Q: What does DFT-PBEsol give for a gallium-for-tin substitution in zeta′-Au₅Sn (1 of 4 replaced) (remark: doubtful)?
A: The density of states within about 0.4 eV of the Fermi energy is 0.290 states/eV per atom.

Task: estimate the HSE06@PBE result for a (11-20)-oriented CuPt-ordered Ga₀.₅Al₀.₅As surface in R3m, rhombohedral (6.1 Å thick film).
Answer: computed band gap 0.93 eV

Q: What does DFT-PBEsol give for a (11-20) film of LiPd (about 10 Å thick)?
A: The workfunction is 3.49 eV.

Q: What does DFT (LDA) give for a (10-10)-oriented KSnAs surface in P6₃mc, hexagonal (3.6 Å thick film)?
A: The E_vac − E_CBM is 3.74 eV.

Task: estimate the PBE0@PBE result for a lead-for-sodium substitution in Na₂Zn₂S₃ in P2₁/c, monoclinic (1 of 8 replaced).
Answer: computed largest spacing between adjacent energy levels near the Fermi level 2.207 eV, computed E_gap (HOMO-LUMO) 1.749 eV, total spin magnetic moment of the cell 1 μB and maximum local spin moment 0.178 μB
As measured, undoped Na2Zn2S3 (C2/c) has a band gap of 3.6 eV (powder, diffuse reflectance).

Task: estimate the PBE+D3 result for GaAl₂P₃ in Imm2, orthorhombic.
Answer: computed band gap 1.60 eV

Task: estimate the DFT-r2SCAN result for Si substituting for As in TaNbAsP in Imm2 (1 in 9) (remark: doubtful: it includes the strain energy of another functional's geometry).
Answer: energy of substitution 0.91 eV

Q: What does DFT (LDA) give for a (010)-oriented Ga₂AlAs₂Sb surface in Cm, monoclinic (4.2 Å thick film) (remark: doubtful: it includes the strain energy of another functional's geometry)?
A: The surface energy per unit area is 0.64 J m⁻².

Task: estimate the DFT-PBEsol result for a gallium-for-mercury substitution (site 3 of 6) in ordered HgS₀.₅Se₀.₅ in P3m1, trigonal (1 of 18 replaced).
Answer: lattice parameter along the a axis 4.254 Å, unit-cell parameter c 20.72 Å, mean distance between the dopant and its 4 nearest neighbours 2.338 Å and volume change per atom -0.678 %

Task: estimate the MACE-MPA-0+D3(BJ) (machine-learned potential) result for In5GaAs3P3 in Pm.
Answer: arithmetic mean of the Voigt and Reuss shear moduli 25.20 GPa, E_Hill 67.06 GPa, maximum zone-centre phonon frequency ω_max of the modelled cell 329.1 1/cm and mixing energy relative to In₅GaP₆ and In₅GaAs₆ in the Pm structure -3.747 meV/atom

Q: What does PBE+D3(BJ) give for Zn2PBr in P3m1?
A: The V/N is 23.2 Å³/atom.

Task: estimate the DFT-PBEsol result for the (001) surface of FeB-type TiSi in Pnma (14.9 Å film).
Answer: density of states within about 0.2 eV of the Fermi energy 0.687 states/eV per atom

Task: estimate the DFT-PBEsol result for InGaPAs in Cm, monoclinic.
Answer: mass per unit volume 5.019 g/cc, mean NN distance 2.435 Å, lattice parameter along the a axis 13.56 Å, unit-cell edge length b 4.079 Å, unit-cell parameter c 7.056 Å and angle between the a and c axes of the conventional cell 100.0 deg

Q: What does rSCAN give for a neutral interstitial hydrogen atom in GaN (supercell size: 36 atoms)?
A: The computed largest spacing between adjacent energy levels near the Fermi level is 2.344 eV and the computed E_gap (HOMO-LUMO) is 0.000 eV.
As measured, undoped GaN (2H, P63mc) has a band gap of 3.4 eV.

Q: What does r2SCAN+D3(BJ) give for a 2D form of ZrPtS₂Se₂ in Pm, monoclinic (2 layers thick)?
A: The m_h* (harmonic average over directions) is 0.678 m₀.

Q: What does DFT (LDA) give for TiVSi4 in P2/c (remark: doubtful: it includes the strain energy of another functional's geometry)?
A: The formation enthalpy is -0.58 eV/atom.

Task: estimate the DFT-PBE result for Li2ZnCdP2 in P-4m2.
Answer: lattice parameter along the a axis 4.200 Å and unit-cell parameter c 5.948 Å

Task: estimate the AM05 result for the (001) surface of PtCuAl2 in P21 (4.8 Å film) (remark: doubtful: it includes the strain energy of another functional's geometry).
Answer: surface energy per unit area 1.44 J m⁻²

Q: What does HSE06@PBE give for zinc-blende AlN?
A: The computed largest spacing between adjacent energy levels near the Fermi level is 4.621 eV and the computed E_gap (HOMO-LUMO) is 4.621 eV.
In the lab, it shows a band gap of 5.34 eV (zinc blende, indirect).

Q: What does DFT-PBEsol give for AlPO₄ in P2₁, monoclinic (remark: doubtful: it includes the strain energy of another functional's geometry)?
A: The formation enthalpy is -2.72 eV/atom.
Experimentally, AlPO4 (phase not stated) has a formation enthalpy of -1733.8 kJ/mol (single crystal, 298 K).

Q: What does HSE03 give for an antimony-for-silicon substitution (site 5 of 6) in Si₃CGe₂ in P3m1, trigonal (5.56% Sb doping) (remark: doubtful: the step to a band edge, which was taken from another method's bands, may not hold here)?
A: The computed E_gap (HOMO-LUMO) is 0.000 eV.

Q: What does DFT-HSE06 give for the (110) face of anatase (TiO₂) (9.3 Å thick film)?
A: The valence band maximum below the vacuum level is 7.71 eV.
As measured, TiO2 (anatase, I41/amd) has an ionisation energy of 7.3 eV (valence band maximum relative to vacuum).

Task: estimate the MACE-MPA-0 (machine-learned potential) result for a neutral W vacancy in WCu in P4/mmm (under -3% of biaxial strain in the (001) plane, 32-atom cell, W-rich).
Answer: formation energy E_f 0.22 eV

Task: estimate the WC result for Cu₃Co₃S₄Se₂ in P3m1, trigonal.
Answer: density of states within about 0.4 eV of the Fermi energy 0.730 states/eV per atom, electron spin polarization in an energy window around E_F -9.28 % and maximum local spin moment 0.821 μB

Task: estimate the AM05 result for In₆Ga₂P₆AsSb in Cm, monoclinic.
Answer: computed band gap 0.20 eV

Task: estimate the MACE-MPA-0 (machine-learned potential) result for PtPd₃Ni₂Si₃ in Amm2, orthorhombic.
Answer: lowest zone-centre optic mode frequency (negative when imaginary) 76.11 1/cm

Q: What does PBEsol0 give for an arsenic-for-sulfur substitution (site 1 of 2) in Cd₃SSe₂ in Cm, monoclinic (1 of 6 replaced) (remark: doubtful)?
A: The computed largest spacing between adjacent energy levels near the Fermi level is 1.212 eV and the computed E_gap (HOMO-LUMO) is 1.212 eV.

Q: What does HSE06@PBE give for GaAl₂B₃As₆ in Cm, monoclinic?
A: The computed band gap is 0.99 eV.

Q: What does MACE-MPA-0 (machine-learned potential) give for Au₉Cd₃SnPb₂ in R3, rhombohedral?
A: The bulk modulus B_0 is 65 GPa.

Task: estimate the DFT-PBEsol result for ordered AlP₀.₅As₀.₅ in P3m1, trigonal.
Answer: computed largest spacing between adjacent energy levels near the Fermi level 1.597 eV and computed E_gap (HOMO-LUMO) 1.597 eV

Task: estimate the DFT-PBE result for BaSrTi2O6 in P4mm.
Answer: lattice parameter along the a axis 3.964 Å and unit-cell parameter c 8.168 Å

Q: What does LAK give for the neutral copper self-interstitial in Pt₂CuAl₆ in P-3m1, trigonal (36-atom supercell, referenced to the pure elements) (remark: doubtful: it includes the strain energy of another functional's geometry)?
A: The formation energy E_f is -0.34 eV.